First-principles data

- lead(II) selenide (space group P63/mmc, no. 194): rVV10 theoretical bandgap energy 0.00 eV [experimental value: PbSe (Fm-3m): band gap 0.27 eV (powder, diffuse reflectance)]
- TiRu2NbO8 (space group Cmmm): PET-OMat-S (machine-learned potential) Voigt–Reuss–Hill shear modulus 82.91 GPa, aggregate Young's modulus Y (VRH) 220.3 GPa, Poisson's ratio from the Hill-averaged bulk and shear moduli 0.329, polycrystalline longitudinal sound velocity 7.469 km/s, speed of sound (shear waves, polycrystal) 3.775 km/s, Debye temperature derived from elastic moduli 563.1 K
- CsCl-type TiRu, under biaxial strain of +0.8% in the (110) plane: SevenNet-l3i5 (machine-learned potential) lowest q = 0 optical phonon frequency ν_opt (minus sign if imaginary) 137.6 cm⁻¹
- Pt3NiSi4 (space group Pmc21, no. 26), under biaxial strain of +0.75% in the (001) plane: DFT-PBE lattice parameter along the a axis 3.584 Å, b-axis lattice constant 11.98 Å, length of lattice vector c 5.486 Å, D_calc 10.67 g cm⁻³, average distance from each atom to its closest neighbor 2.397 Å, shortest Ni nearest-neighbour distance 2.371 Å
- sphalerite zinc(II) selenide, uniaxial [110] strain of +2.4%, laterally clamped: DFT-PBEsol average distance from each atom to its closest neighbor 2.454 Å, shortest Se nearest-neighbour distance 2.454 Å, longest Se–X distance (X = first-shell neighbor) 2.468 Å
- Ta3MoS6 (space group R3, no. 146): DFT-PBE (remark: doubtful: the average over energy may be far from the value at the Fermi level itself, and can even change the other way) density of states within about 0.2 eV of the Fermi energy 0.557 states/eV per atom
- hafnium(IV) selenide, atomically thin sheet: RPBE electron affinity χ 4.78 eV
- BaAl2HfO6 (space group R32, no. 155): DFT-PBEsol direction-averaged hole mass mh (harmonic mean) 1.088 mₑ
- Cd4SeTe3 (space group Pmm2), -3% biaxial strain in the (100) plane: HSE06@PBE theoretical bandgap energy 1.17 eV
- GaAlB2N4 (space group P3m1, no. 156), (0001)-plane biaxial strain: -4.5%, cell clamped out of plane: PET-MAD-S 1.6 (machine-learned potential) strain energy per atom 73.86 meV/atom, mean in-plane normal stress in the tension-positive convention -34.60 GPa
- BiSbI6, atomically thin sheet: PET-OMat-S (machine-learned potential) lowest q = 0 optical phonon frequency ν_opt (minus sign if imaginary) 26.54 cm⁻¹
- K5NBr2 (space group P4/mmm, no. 123): SevenNet-0 (machine-learned potential) B0 6 GPa
- Ti3InO6 (space group R3, no. 146): SevenNet-l3i5 (machine-learned potential) B0 117 GPa
- Hg4SnGeSe8 (space group C2, no. 5), uniaxial [010] strain of +3.6%, laterally clamped: PET-OMAD-S (machine-learned potential) strain energy per atom 4.333 meV/atom, uniaxial tensile stress (negative in compression) 1.327 GPa
- MoSSe (space group P-6m2, no. 187), ordering with P-6m2 symmetry, 30% of pairs unlike: PBE0@PBE theoretical bandgap energy 1.86 eV [experimental value: MoSSe (Janus 1H monolayer, P3m1): optical gap 1.75 eV (monolayer, 77 K, photoluminescence)]
- Cs2HgS2 (space group Pbam, no. 55), (010)-plane biaxial strain: +2.4%, cell clamped out of plane: MACE-MPA-0 (machine-learned potential) strain energy per atom 3.749 meV/atom, mean in-plane normal stress in the tension-positive convention 0.603 GPa
- La2GaScO6 (space group P4/mmm): MACE-MPA-0 (machine-learned potential) average volume per atom 12.7 Å3/atom
- InGaSe3 (space group C2/m, no. 12): HSE06@PBE theoretical direct band gap 1.884 eV
- 4H-carborundum, initial symmetry P63mc: GFN1-xTB (tight binding) relative energy vs. the Cm polymorph -154.2 meV/atom
- CuAu-ordered Ga2AsP, under biaxial strain of -4.5% in the (001) plane: r2SCAN+D3(BJ) theoretical direct band gap 1.829 eV [experimental value: GaP0.5As0.5 (alloy, F-43m): smallest direct gap 2.04 eV (polycrystal, 1e+17 carriers per cm³, 300 K, electroreflectance)]
- HfTiN2 (space group C2/m, no. 12), under biaxial strain of +2.4% in the (001) plane: DFT-PBE density of states within about 0.2 eV of the Fermi energy 0.452 states/eV per atom, strain energy per atom 19.41 meV/atom, mean in-plane normal stress in the tension-positive convention 11.54 GPa
- zirconium mononitride (space group P63/mmc, no. 194), under biaxial strain of -3% in the (0001) plane: DFT-PBEsol εzz (z normal to the (0001) plane) 1.699 %
- Hf3TiO8 (space group P2/m, no. 10), under biaxial strain of -0.5% in the (100) plane: DFT-PBE lattice parameter along the a axis 4.837 Å, b-axis lattice constant 3.170 Å, length of lattice vector c 9.576 Å, D_calc 8.044 g cm⁻³, average distance from each atom to its closest neighbor 2.044 Å, shortest Ti nearest-neighbour distance 1.969 Å
- NbMoS4 (space group P-6m2, no. 187), under biaxial strain of +3% in the (0001) plane: PBE+D3(BJ) lowest q = 0 optical phonon frequency ν_opt (minus sign if imaginary) 26.44 cm⁻¹
- TiMo2N3 (space group P-3m1, no. 164): DFT (LDA) density of states within about 0.4 eV of the Fermi energy 0.401 states/eV per atom
- NbSiC2 (space group P63mc, no. 186): DFT (r2SCAN) density of states within about 0.2 eV of the Fermi energy 0.411 states/eV per atom
- Ge4S3Se5 (space group C2, no. 5), under biaxial strain of -2% in the (001) plane: DFT (LDA) direction-averaged hole mass mh (harmonic mean) 0.382 mₑ, strain energy per atom 4.741 meV/atom, mean in-plane normal stress in the tension-positive convention -1.589 GPa
- VSnSe4 (space group P-3m1, no. 164), spins antiparallel between neighbouring (10-10) planes: PBE+D3(BJ) average volume per atom 22.3 Å3/atom
- K2PdC2 (space group P-3m1, no. 164): DFT-PBEsol total (electronic + ionic) dielectric constant 11.0
- ScPb2NbO6 (space group Amm2, no. 38), under biaxial strain of -1% in the (001) plane: HSEsol theoretical direct band gap 3.795 eV [experimental value: unstrained ScPb2NbO6 (alloy, Pm-3m): band gap 3.2 eV (optical absorption edge)]
- InGaAlN3 (space group P21, no. 4): DFT-PBEsol average volume per atom 12.2 Å3/atom
- WCo7 (space group Pmm2, no. 25), under biaxial strain of +0.5% in the (100) plane: DFT-PBE net magnetic moment μ 1.09 μB per atom